## Ga5MoNiTi [No. 25]
PBEsol results
formation energy from the elements: -0.3 eV/atom

## Rb2SeI6 [Fm-3m]
r2SCAN results
Poisson's ratio from the Hill-averaged bulk and shear moduli: 0.290
v_L (polycrystal): 2.131 km/s
transverse acoustic velocity v_T in polycrystalline form: 1.158 km/s
Debye characteristic temperature from elastic data: 110.4 K

## Si4Ti2VZr [No. 47]
r2SCAN+rVV10 results
electronic DOS in a window of about ±0.2 eV centered on the Fermi energy: 0.500 states/eV per atom

## La2PbHfO6 [R3], on the lattice of La2PbTiO6
HSE06 results
calculated minimum direct band gap: 4.410 eV
median of the optical transition energies: 9.265 eV

## GaMgO4V [No. 74]
r2SCAN results
electronic DOS in a window of about ±0.4 eV centered on the Fermi energy: 0.268 states/eV per atom
spin polarisation of the electronic states near the Fermi level: 99.98 %
maximum site-projected spin moment: 1.839 μ_B

## Cr2Ni3Ir3 [Fmmm]
PET-OMat-S (machine-learned potential) results
Voigt–Reuss–Hill shear modulus: 128.7 GPa
VRH Young's modulus: 328.2 GPa
Poisson's ratio from the Hill-averaged bulk and shear moduli: 0.275
v_L (polycrystal): 5.434 km/s
transverse acoustic velocity v_T in polycrystalline form: 3.029 km/s
Debye characteristic temperature from elastic data: 430.7 K

## N4Nb2VZr [No. 10], spins ferromagnetic
PBEsol results
mean atomic volume: 10 Å3/atom

## LaPdSi2 [No. 63]
HSE06 results
incompressibility: 114 GPa

## C12H12N2Te2 [No. 2], at 1 GPa
r2SCAN+D3(BJ)-ATM+SOC results
mean atomic volume: 11 Å3/atom
experiment: C12H12N2Te2 (P-1) at ambient pressure: volume 11.63 Å³/atom (93 K, diffraction)

## CuNi2Sn3 [No. 167]
SevenNet-l3i5 (machine-learned potential) results
Voigt–Reuss–Hill shear modulus: 19.79 GPa
VRH Young's modulus: 55.60 GPa
stiffness matrix element C11: 116.8 GPa
stiffness matrix element C12: 105.0 GPa
stiffness matrix element C13: 75.24 GPa
stiffness matrix element C33: 133.9 GPa

## PuZn2 [No. 227]
r2SCAN results
electronic DOS in a window of about ±0.2 eV centered on the Fermi energy: 1.445 states/eV per atom
spin polarisation of the electronic states near the Fermi level: 63.09 %
maximum site-projected spin moment: 5.313 μ_B

## Ti6NiAl [Pm-3], -1% biaxial strain in the (001) plane
MEAM (force field) results
mean atomic volume: 16 Å3/atom

## MoO5Sr2 [No. 5], on the lattice of Ca2MoO5
HSE06 results
calculated energy band gap: 4.4 eV

## magnesium titanium trioxide perovskite [No. 62]
GW (G₀W₀@HSE06) results
median of the optical transition energies: 8.271 eV

## AgF4Li3Sr4Te4 [No. 121], -3% uniaxial strain along [110], other dimensions held
PBEsol results
E_strain: 5.731 meV/atom
uniaxial stress (tension positive): -2.911 GPa

## FeCo9Pt2 [P3m1], +3% biaxial strain in the (11-20) plane, other dimensions held
EAM (force field) results
E_strain: 25.30 meV/atom
mean in-plane normal stress in the tension-positive convention: 10.70 GPa